Simulation summary

PET-OMAD-S+D3(BJ) (machine-learned potential) run on perfluoromethane phase II finished: volume per atom = 14.8 Å3/atom; vs expt.: volume = 13.28 Å³/atom (diffraction)
rVV10 run on Cd2Sn3ZnO6 in P4mm finished: hole conductivity effective mass (directional harmonic mean) = 0.755 m_e
HSE run on Y₄CGa₂ in I4/mmm finished: ΔE_f = -0.57 eV/atom
MS2 run on Ga₃Se₂S in P3m1, +1.5% biaxial strain in the (0001) plane, other dimensions held finished: hole conductivity effective mass (directional harmonic mean) = 0.456 m_e
LDA run on C₇H₅AtO₂ in P2₁ finished: calculated direct band gap = 2.305 eV
r2SCAN+rVV10 run on In2CoAu3Sn3 in P3m1, on the lattice of In2AgAu3Sn3 finished: electronic DOS in a window of about ±0.2 eV centered on the Fermi energy = 0.490 states/eV per atom, maximum atom-resolved spin moment = 2.214 Bohr magnetons
HSE run on Ru₂La₃Si₃ in C2/m (remark: doubtful: it includes the strain energy of another functional's geometry) finished: ΔE_f = -0.69 eV/atom
GGA-PBEsol run on rock salt potassium hydride finished: B_0 = 15 GPa; vs expt.: bulk modulus = 15.6 GPa (powder, high-pressure X-ray diffraction)
rVV10 run on C₂H₉N₄Te₄P in Cc finished: d_avg (Te site to first-shell neighbours) = 2.263 angstrom
GGA-PBEsol run on Ni₂PtTiSi₄ in Pm, -3% uniaxial strain along [001] finished: volume per atom = 13.5 Å3/atom
PBEsol+D3 run on Ga₂In₃PAs₄ in Cm finished: ΔE_f = -0.26 eV/atom
PET-MAD-S 1.6 (machine-learned potential) run on In₆AsP₅ in P31m, +4.5% shear strain between [11-20] and [1-100] finished: strain energy E_s = 4.635 meV per atom, shear stress component = 1.321 GPa
WC run on B₂PAs in R3m, -1.2% biaxial strain in the (10-10) plane finished: conduction-band effective mass = 0.30 m_e
PET-OMAD-S (machine-learned potential) run on Sc₄AsTeSe₃ in P1̄, P-1 order with 44% unlike pairs finished: isotropic shear modulus μ (Hill approximation) = 40.46 GPa, VRH Young's modulus = 99.14 GPa, highest Γ-point phonon frequency of the simulation cell = 269.9 cm-1, relative energy vs. Cm ordering = -8.089 meV per atom, ν (Hill average) = 0.225, v_L (polycrystal) = 4.749 km s⁻¹
GGA-PBEsol run on Al₄CuNi in P3m1, -3% biaxial strain in the (10-10) plane, other dimensions held finished: electronic DOS in a window of about ±0.2 eV centered on the Fermi energy = 0.322 states/eV per atom, average of the two in-plane principal stresses (tension taken as positive) = -9.694 GPa
HSE run on MnAgF₃ in Pm3̄m (remark: doubtful: it includes the strain energy of another functional's geometry) finished: ΔE_f = -2.13 eV/atom
r2SCAN-L run on TaWS3Se in P3m1 finished: electronic DOS in a window of about ±0.4 eV centered on the Fermi energy = 0.347 states/eV per atom
GGA-PBEsol run on SrCr2O5 in P21/m finished: transverse sound velocity v_t of the polycrystalline aggregate = 3.006 km s⁻¹, Debye temperature derived from elastic moduli = 427.2 K
DD-RSH-CAM run on cubic cadmium monosulfide in F4̄3m finished: calculated band gap E_g = 2.60 eV; vs expt.: band gap = 2.4 eV (sphalerite)
HSE run on Bi₂GdO₄Cl in P4/mmm, -3% biaxial strain in the (001) plane (remark: without LO-TO splitting) finished: highest phonon wavenumber at q = 0 (without LO–TO splitting) = 580 cm-1
PET-MAD-S 1.6 (machine-learned potential) run on AuVTe2 in R-3m, at 15 GPa finished: volume per atom = 20.3 Å3/atom
BLYP run on Sn₂Ge₆Se₆TeS in Imm2 (remark: doubtful: it includes the strain energy of another functional's geometry) finished: ΔE_f = -0.19 eV/atom
GGA-PBEsol run on AuNaH₂S₂ in Pm finished: ΔE_f = -0.33 eV/atom
HISS run on MAX-phase InZr₂N, -0.5% uniaxial strain along [0001] finished: electronic DOS in a window of about ±0.2 eV centered on the Fermi energy = 0.336 states/eV per atom, strain energy E_s = 0.183 meV per atom, axial stress under uniaxial loading (tensile positive) = -1.013 GPa